Simulation summary

Compound  Space group  System  Functional  Remark  Result  measured
PrTeF  P4/nmm  -  DFT-PBEsol  -  net magnetization 0.67 μB per atom  -
CsNaPH  P3m1  at 3 GPa  DFT-PBEsol  -  static εr 9.3  -
ordered Ga₀.₅Al₀.₅Se₀.₅S₀.₅  P3m1  -  rev-vdW-DF2  -  elastic stiffness coefficient c13 11.62 GPa; elastic stiffness coefficient c33 30.57 GPa; elastic stiffness coefficient c44 8.15 GPa; ν (Hill average) 0.259  -
GeN3Cl  P21/m  -  DFT-PBEsol  doubtful  harmonic mean of the directional hole effective masses 1.138 m0  -
SnCdAg₂S₄  Pm  -  DFT (LDA)  without LO-TO splitting  maximum zone-center phonon frequency (no LO-TO splitting) 339 cm-1  -
ordered Ga₀.₇₅Al₀.₂₅N  R-3m  -  HSE03  -  calculated minimum direct band gap 2.750 eV  Ga0.75Al0.25N (alloy, P63mc): band gap = 3.95 eV (film, 106 nm, 300 K, spectroscopic ellipsometry)
SnPtS4  P-3m1  -  r2SCAN+D3(BJ)  -  average volume per atom 20.8 Å3/atom  -
RbICl  Cm  -  DFT-HSE06  -  formation energy from the elements -1.34 eV/atom  -
SrCuInS3  Cmcm  -  DFT-PBEsol  -  formation energy from the elements -1.02 eV/atom  -
BeCd3S2Te2  R3m  -  AK13  -  calculated minimum direct band gap 1.544 eV  -
3R-WS2  R3m  +1.2% shear strain between [11-20] and [1-100]  HSE06+D3  -  mean distance to the closest neighbouring atom 2.386 angstrom; d_min(S–first shell) 2.386 angstrom; largest S–ligand distance in the first coordination shell 2.396 angstrom  -
SnBaO₃  R-3c  -  vdW-DF3-opt1  -  average volume per atom 14.2 Å3/atom  SnBaO3 (Pm-3m): volume = 13.87 Å³/atom (diffraction)
PdInF₃  Pm-3m  -  DFT-r2SCAN  -  a 4.272 angstrom; theoretical density 5.926 g/cc; mean distance to the closest neighbouring atom 2.313 angstrom; average nearest-neighbor distance around In (CN = 12) 3.021 angstrom  -
AgPbIrH6  P3m1  -  DFT (LDA)  -  ε∞ (isotropic average) 7.717; static refractive index n(0) averaged over directions 2.778; optical birefringence (extraordinary minus ordinary) -0.402  -
PtCuRh₄Sc₂B₂  I4/mmm  -  mBEEF  -  DOS within ~0.4 eV of EF 0.356 states/eV per atom  -
Al₂Co₃Ta  P4/mmm  -  r2SCAN+rVV10  -  average volume per atom 12.0 Å3/atom  -
PtCu₂Ti  P4mm  -  DFT-r2SCAN  -  formation energy from the elements -0.33 eV/atom  -
CaCd2Al2Se6  P1  on the lattice of CaMg2Al2Se6  DFT-r2SCAN  -  static εr 9.0  -
InAuNi₂  P4/mmm  in the unit cell of Pd₂AuIn  DFT (LDA)  -  DOS within ~0.2 eV of EF 0.405 states/eV per atom; maximum spin magnetic moment on a single atom 0.000 μB  -
InCaP  P3m1  -  PET-OMat-S (machine-learned potential)  -  average volume per atom 26.4 Å3/atom  -
ScGaCs₂O₄  P2/m  -  DFT-PBEsol  -  average electron effective mass 0.44 m0  -
Zn₄TiTa  Pmmm  -  DFT-HSE06  -  calculated bandgap 0.00 eV  -
NaCl-type SnSe  -  -  DFT-PBEsol  -  speed of sound (longitudinal, polycrystalline) 3.996 km/s; transverse elastic wave velocity in the polycrystal 2.225 km/s; ΘD (elastic) 248.7 K  SnSe (Pnma): transverse speed of sound = 1250 m/s, or 1.25 km/s (ultrasonic pulse echo); SnSe (phase not stated): Debye temperature = 210 K (80 K); SnSe (α, Pnma): longitudinal speed of sound = 2717 m/s
PtY₂P  Amm2  in the unit cell of Ca₂PtP  vdW-DF2  doubtful: it relaxed to a cell whose proportions differ from the given one's by over 8%  DOS within ~0.2 eV of EF 0.504 states/eV per atom; Fermi velocity averaged over the Fermi surface 3.753 10⁵ m/s  -